1. Zn2SeTe in P-4m2, +3% uniaxial strain along [001]: GGA-PBEsol average transverse strain -1.060 %
2. rhombohedral Al2B6Ta in R-3m: GGA-PBEsol theoretical density 6.357 g/cm3, average nearest-neighbour interatomic distance 1.949 Å, a-axis lattice constant 5.169 Å, c-axis lattice parameter 10.15 Å, average distance from Al to its 12 nearest neighbors 2.414 Å, average distance from Ta to its 12 nearest neighbors 2.416 Å
3. tetragonal AlBN2 in P-4m2, +4.5% [001]/[100] shear strain: GGA-PBE calculated energy band gap 2.59 eV
4. magnesium aluminum oxide spinel: GGA-PBEsol frequency of the lowest Γ-point optical mode (negative values denote imaginary frequencies) 254.3 cm⁻¹, mean κ_lat (T = 300 K) 34.39 W/mK, directionally averaged lattice thermal conductivity at room temperature without isotope scattering 34.81 W/mK [experiment: thermal conductivity = 15 W/(m K) (spinel, single crystal, 298 K)]
5. rock-salt HfN in Fm-3m, at 3 GPa: GGA-PBEsol bulk modulus 307 GPa [experiment: HfN (Fm-3m) at ambient pressure: bulk modulus = 260 GPa]
6. ScSe in Fm-3m, on the lattice of LaSe: GGA-PBEsol density of electronic states g(E) within roughly 0.2 eV on either side of the Fermi level 1.057 states/eV per atom, avg. Fermi velocity v_F 4.132 10⁵ m/s
7. tetragonal AlInP2 in P-4m2: PET-MAD-S 1.6 (machine-learned potential) mean κ_lat (T = 300 K) 33.84 W/mK, phonon thermal conductivity perpendicular to the c-axis at room temperature 38.10 W/mK, κ_ph ∥ c at room temperature 25.30 W/mK, directionally averaged lattice thermal conductivity at room temperature without isotope scattering 33.93 W/mK
8. D022 NbAl3 in I4/mmm: r²SCAN density of electronic states g(E) within roughly 0.2 eV on either side of the Fermi level 0.115 states/eV per atom
9. chalcopyrite ZnGeP2 in I-42d: GGA-PBEsol bulk modulus 83 GPa [experiment: bulk modulus = 79 GPa (energy-dispersive x-ray diffraction in a diamond anvil cell)]
10. hexagonal C2HfW in P-6m2: GGA-PBEsol ab-plane ρ × λ 9.057 10⁻¹⁶ Ω m², c-axis resistivity–mean free path product 13.62 10⁻¹⁶ Ω m²
11. tetragonal InN2Sc in P4/mmm: PET-OMAD-S (machine-learned potential) transverse wave speed c_T in a polycrystalline solid 4.220 km s⁻¹, Debye characteristic temperature from elastic data 609.7 K
12. cubic AuGaLi2 in F-43m: GGA-PBEsol density of electronic states g(E) within roughly 0.2 eV on either side of the Fermi level 0.295 states/eV per atom, avg. Fermi velocity v_F 10.38 10⁵ m/s, Voigt–Reuss–Hill shear modulus 32.00 GPa, Young's modulus (Voigt–Reuss–Hill average) 83.35 GPa, single-crystal elastic constant C11 86.52 GPa, single-crystal elastic constant C12 62.16 GPa
13. tetragonal F2KRb in P4/mmm: GGA-PBE (remark: doubtful) directional harmonic mean hole mass ⟨1/m_h*⟩⁻¹ 2.800 mₑ
14. hcp strontium in P63/mmc: GGA-PBEsol V/N 52.4 Å^3/atom [experiment: Sr (Fm-3m): volume = 56.32 Å³/atom (diffraction)]
15. cubic CsI4K3 in Pm-3m: PBEsol+D3 (remark: doubtful: it includes the strain energy of another functional's geometry) ΔH_mix relative to KI (Fm-3m) and CsI (Fm-3m) 28.26 meV atom⁻¹
16. hexagonal magnesium diboride: GGA-PBEsol density of electronic states g(E) within roughly 0.4 eV on either side of the Fermi level 0.233 states/eV per atom, Voigt–Reuss–Hill shear modulus 121.5 GPa, Young's modulus (Voigt–Reuss–Hill average) 288.0 GPa, single-crystal elastic constant C11 443.5 GPa, single-crystal elastic constant C12 47.19 GPa, single-crystal elastic constant C13 44.95 GPa [experiment: shear modulus = 115.6 GPa (polycrystal, 295 K, resonant ultrasound spectroscopy), Young's modulus = 272.5 GPa (ceramic, resonant ultrasound spectroscopy)]